Simulation summary

| Crystal | Space group | Case | experimental value | Method | Remark | Result |
|---|---|---|---|---|---|---|
| C54 TiSi2 | Fddd | (110) surface, 4.1 Å film | - | r2SCAN+D3(BJ) | - | surface energy σ 2.4 J m-2 |
| tetragonal Zn2BeMgO4 | I-42m | neutral missing zinc atom (v_Zn), relative to the pure elements, supercell of 40 atoms | - | LAK | doubtful: it includes the strain energy of another functional's geometry | defect formation energy 6.0 eV |
| rhombohedral Sc2GeTe | R-3m | - | - | DFT (r2SCAN) | - | near-Fermi-level density of states (DOS, window half-width ≈ 0.4 eV) 0.167 states/eV per atom |
| trigonal Ta2ScK3O9 | P-3m1 | - | - | DFT (r2SCAN) | - | near-Fermi-level density of states (DOS, window half-width ≈ 0.4 eV) 0.552 states/eV per atom |
| tetragonal Mn2Sc2CSi2 | I4/mmm | neutral missing carbon atom (v_C), cell size N_atoms = 35 | - | DFT-PBEsol | - | near-Fermi-level density of states (DOS, window half-width ≈ 0.4 eV) 0.775 states/eV per atom; spin polarization P close to the Fermi level -0.07 %; total spin magnetic moment of the cell 4.617 μ_B; maximum atom-resolved spin moment 0.609 μ_B |
| trigonal In3AgPt2Y3 | P31m | neutral missing indium atom (v_In), relative to the pure elements, supercell of 27 atoms | - | hybrid DFT (HSE06) | doubtful: it includes the strain energy of another functional's geometry | defect formation energy 1.3 eV |
| MgY4In3 | I4/mmm | (100) surface, 5.2 Å film | - | hybrid DFT (HSE06) | - | near-Fermi-level density of states (DOS, window half-width ≈ 0.2 eV) 0.965 states/eV per atom |
| tetragonal ordered Hf1.5Zr0.5TiNi | I4mm | - | - | PET-OMat-S (machine-learned potential) | - | E_form -0.2 eV per atom |
| B2 ZnSc | Pm-3m | - | a = 3.35 Å (diffraction) | DFT (r2SCAN) | - | cell parameter a 3.331 angstrom |
| orthorhombic InPd2Ti2Sb | Fdd2 | cadmium on the indium site (Cd_In), on 1 of 4 sublattice sites | - | DFT-PBEsol | doubtful: the moment doesn't fit the electron count, so bands are partly filled on this k-mesh | total spin magnetic moment of the cell 0.518 μ_B; maximum atom-resolved spin moment 0.097 μ_B |
| Ir6CoGa5 | Immm | neutral Ga vacancy (site 3 of 3), 24-atom cell, from the pure elements | - | DFT (r2SCAN) | doubtful: it includes the strain energy of another functional's geometry | defect formation energy 1.9 eV |
| two-layer pseudowollastonite (CaSiO3) | - | vanadium on the silicon site (site 1 of 2), on 1 of 6 sublattice sites | - | DFT-PBEsol | - | total spin magnetic moment of the cell 1 μ_B; maximum atom-resolved spin moment 0.731 μ_B |